DFT results

ScNi2 [Fd-3m, No. 227] by PBE+D3 → spin moment of Sc 0.00 μB, spin moment of Ni 0.00 μB
ScCo2 [Fd-3m, No. 227] by PBE0 → spin moment of Sc 0.51 μB, spin moment of Co 2.01 μB
hcp scandium by HSE → spin moment of Sc 0.46 μB
C14 ScFe2 by RPBE → spin moment of Sc 0.48 μB, spin moment of Fe 1.96 μB
Sc2Al [P63/mmc] by PBE0 → spin moment of Sc 0.17 μB
D019 Sc3In by r2SCANh → spin moment of Sc 0.47 μB [experiment: ordered moment 0.066 μB (for Sc, magnetisation)]